δ-AlO(OH) (Pmn21): calculated and measured properties

### Bulk modulus
| source | value | notes |
|---|---|---|
| MS2 | 168 GPa | calculated |
| DFT (PBE) | 151 GPa | calculated |
| PBE0 | 169 GPa | calculated |
| DFT (LDA) | 198 GPa | calculated |
| vdW-DF2, Reuss's bound, as under hydrostatic pressure | 98.1 GPa | calculated |
| BEEF-vdW | 132 GPa | calculated |
| DFT (PBEsol) | 178.8 GPa | calculated |
| HSEsol | 188 GPa | calculated |
| revPBE+D3 | 167 GPa | calculated |
| PET-OMAD-S (machine-learned potential) | 172.6 GPa | calculated |
| RPBE, Reuss's bound, as under hydrostatic pressure | 115 GPa | calculated |
| LAK | 156 GPa | calculated |
| DFT (r2SCAN) | 172 GPa | calculated |
| hybrid DFT (HSE06) | 168 GPa | calculated |
| lab | 162.9 GPa | single crystal, Brillouin scattering |
| lab | 152 GPa | powder, static compression |

### Shear modulus
| source | value | notes |
|---|---|---|
| DFT (PBEsol) | 151.3 GPa | calculated |
| MACE-MPA-0+D3(BJ) (machine-learned potential) | 142.1 GPa | calculated |
| RPBE | 112 GPa | calculated |
| vdW-DF3-opt2 | 144 GPa | calculated |
| hybrid DFT (HSE06) | 143 GPa | calculated |
| DFT (LDA) | 162 GPa | calculated |
| DFT (r2SCAN) | 147 GPa | calculated |
| LAK | 137 GPa | calculated |
| vdW-DF-cx | 146 GPa | calculated |
| r2SCAN0 | 153 GPa | calculated |
| DFT (PBE) | 130 GPa | calculated |
| HSEsol | 156 GPa | calculated |
| PBE0 | 143 GPa | calculated |
| PBE+D3 | 142 GPa | calculated |
| lab | 145.2 GPa | single crystal, Brillouin scattering |

### Volume
| source | value | notes |
|---|---|---|
| PBEsol+D3(BJ) | 6.95 Å³/atom | calculated |
| PET-OMat-S+D3(BJ) (machine-learned potential) | 7.112 Å³/atom | calculated |
| PBE+D3 | 7.11 Å³/atom | calculated |
| MACE-MPA-0 (machine-learned potential) | 7.294 Å³/atom | calculated |
| DFT (r2SCAN) | 7.05 Å³/atom | calculated |
| PET-OMat-S (machine-learned potential) | 7.29 Å³/atom | calculated |
| DFT (PBE) | 7.255 Å³/atom | calculated |
| hybrid DFT (HSE06) | 7.05 Å³/atom | calculated |
| PBE0 | 7.05 Å³/atom | calculated |
| MACE-MPA-0+D3(BJ) (machine-learned potential) | 7.094 Å³/atom | calculated |
| r2SCAN+D4 | 6.99 Å³/atom | calculated |
| HSE06+D3 | 6.88 Å³/atom | calculated |
| DFT (PBEsol) | 6.995 Å³/atom | calculated |
| BLYP | 7.54 Å³/atom | calculated |
| lab | 7.05 Å³/atom | diffraction |

### Longitudinal speed of sound
| source | value | notes |
|---|---|---|
| PET-OMAD-S (machine-learned potential) | 10.28 km/s | calculated |
| DFT (PBE) | 9.734 km/s | calculated |
| DFT (PBEsol) | 10.34 km/s | calculated |
| r2SCAN+D4+SOC | 10.35 km/s | calculated |
| lab | 10.04 km/s | single crystal, 295 K, Brillouin scattering |

### Transverse speed of sound
| source | value | notes |
|---|---|---|
| r2SCAN+D4+SOC | 6.531 km/s | calculated |
| PET-OMAD-S (machine-learned potential) | 6.541 km/s | calculated |
| DFT (PBEsol) | 6.52 km/s | calculated |
| DFT (PBE) | 6.162 km/s | calculated |
| lab | 6.41 km/s | single crystal, 295 K, Brillouin scattering |

### Density
| source | value | notes |
|---|---|---|
| r2SCAN0 | 3.59 g/cm³ | calculated |
| optB86b-vdW | 3.48 g/cm³ | calculated |
| HSE06+D3 | 3.62 g/cm³ | calculated |
| r2SCAN+rVV10 | 3.56 g/cm³ | calculated |
| DFT (r2SCAN) | 3.53 g/cm³ | calculated |
| r2SCAN+U | 3.53 g/cm³ | calculated |
| DFT (PBE) | 3.42 g/cm³ | calculated |
| PBE0 | 3.53 g/cm³ | calculated |
| hybrid DFT (HSE06) | 3.53 g/cm³ | calculated |
| r2SCAN+D4 | 3.56 g/cm³ | calculated |
| PBE+D3(BJ) | 3.517 g/cm³ | calculated |
| PBE+D3 | 3.5 g/cm³ | calculated |
| DFT (PBEsol) | 3.562 g/cm³ | calculated |
| lab | 3.533 g/cm³ | δ |